First-principles data

Crystal & Space group & Case & Method & Remark & Result & experiment \\
\hline
Co$_{2}$IrPd$_{7}$ & P4/mmm & - & r²SCAN & - & largest atomic moment 2.28 μB; magnetisation 0.63 T; size of the spin polarisation at Fermi level 64 %; lead of parallel spins over the best other order 15.5 meV per magnetic atom & - \\
BaSiO3 & R-3m & - & r²SCAN & - & depth of the self-trapped hole's level 1.99 eV; hole self-trapping energy 0.56 eV; depth of the level of a hole self-trapped on O 1.99 eV & - \\
La$_{2}$WO$_{6}$ & C2/c & - & r²SCAN & without LO-TO splitting & highest zone-center phonon frequency 873 cm-1 & - \\
Ba$_{2}$Sc$_{3}$Sn$_{2}$O$_{2}$ & I4/mmm & - & r²SCAN & - & shear modulus 25 GPa; Young's modulus 66 GPa & - \\
Ca$_{3}$Au$_{4}$(BF$_{4}$)$_{2}$F$_{24}$ & P3 & - & HSE06 & - & calculated band gap 4.23 eV & - \\
cubic tin(IV) oxide & Pa-3 & - & HSE06 & - & calculated least direct gap 2.66 eV & SnO2 (rutile, P42/mnm): band gap 3.59 eV \\
Cu$_{4}$Sc$_{5}$Zr$_{10}$N$_{20}$ (001) surface & C2/m & - & r²SCAN & - & surface energy 1.01 J/m2 & - \\
enargite Cu$_{3}$AsS$_{4}$ & - & - & r²SCAN & - & formation energy -0.29 eV/atom & formation enthalpy -172.2 kJ/mol (powder, 298 K, EMF) \\
strontium diiodide & P-3m1 & - & HSE06+D3 & - & volume 42.9 Å³/atom & SrI2 (Pbca): volume 41.45 Å³/atom (diffraction) \\
Y2Ir2Zn & Immm & - & revTPSS & - & formation energy -0.68 eV/atom & - \\
barium aluminum niobate & R-3m & F$_\text{i}$ defect & r2SCAN, against HSE06's band edges & - & defect's donor level, below the conduction-band bottom 2.22 eV; defect's deepest level, from the nearer band edge 2.00 eV; defect's acceptor level, above the valence-band top 2.00 eV & - \\
C4H2BN & R3m & - & r2SCAN+rVV10 & - & formation energy -0.39 eV/atom & - \\